DFT results

Formula  Space group  Case  Method  Remark  Result  measured
SnSSe  No. 10  uniaxial strain ε = +1% along [001]  PBE+D3(BJ)  -  volume 24.2 Å³/atom  -
Si2GeSn  R3m  -  PET-MAD-S 1.6 (machine-learned potential)  -  volume 24.4 Å³/atom  -
zinc gallium aluminum oxide ZnGaAlO4  No. 74  under biaxial strain of +1.2% in the (001) plane  GGA-PBEsol  doubtful  hole mass (harmonic mean over directions) 1.524 m_e  -
orthorhombic SiSe2  Ibam  +1.5% biaxial strain in the (001) plane, other dimensions held  PBEsol+D3  doubtful: it relaxed to a cell whose proportions differ from the given one's by over 8%; without LO-TO splitting  highest zone-center phonon frequency 508 cm-1  unstrained SiSe2 (bulk chain structure of edge-sharing tetrahedra, Ibam): highest zone-centre phonon = 515 cm⁻¹ (Raman)
CrVO4-type PVO4  Cmcm  spins alternating (001) planes  GGA-PBEsol  -  density 3.839 g/cm³; mean distance to the nearest neighbour 1.607 Å  -
ruthenium cobalt nickel silicide RuCoNi2Si8  No. 10  -  PET-OMat-S (machine-learned potential)  -  formation energy -0.37 eV/atom  -
Mo2STe3  No. 44  -  rev-vdW-DF2  doubtful  hole mass (harmonic mean over directions) 1.673 m_e  -
CuZnO2  Cm  -  BLYP  -  net magnetic moment 0.00 μB/atom  -
lithium silver germanide LiAg2Ge  No. 225  -  GGA-PBE  -  lowest optical phonon at the zone centre (negative if imaginary) 88.12 cm⁻¹  -
sodium arsenide Na3As  No. 194  -  HSE  -  theoretical smallest direct gap 0.762 eV  -
CuAl3  C2/m  -1.2% uniaxial strain along [100]  r²SCAN  -  density of states within about 0.2 eV of the Fermi level 0.326 states/eV per atom  -
thiogallate-type CdAl2S4  -  under biaxial strain of +2.4% in the (110) plane  PBEsol+D3  doubtful  hole mass (harmonic mean over directions) 1.528 m_e  -